Calculated properties

* MnSe [R-3m, #166], (0001)-plane biaxial strain: +1%: MACE-MPA-0 (machine-learned potential) atomic volume 20.3 Å³ per atom [observed: unstrained MnSe (P63mc): volume 24.70 Å³/atom (diffraction)]
* MnPSe3 [R-3, #148], 8 GPa: LDA+SOC maximum local spin moment 3.778 μB [observed: MnPSe3 (layered rhombohedral, R-3) at ambient pressure: ordered moment 4.666 μB (powder, for Mn, 15 K, neutron magnetic PDF)]
* SnOS [P213, #198], +1% [110] uniaxial strain: PET-OMat-S (machine-learned potential) strain-induced change in total energy 0.218 meV per atom, applied uniaxial stress (σ > 0 for tension) 0.459 GPa
* face-centered cubic Ta: SevenNet-0 (machine-learned potential) energy relative to the body-centred cubic (bcc) structure 52.70 meV per atom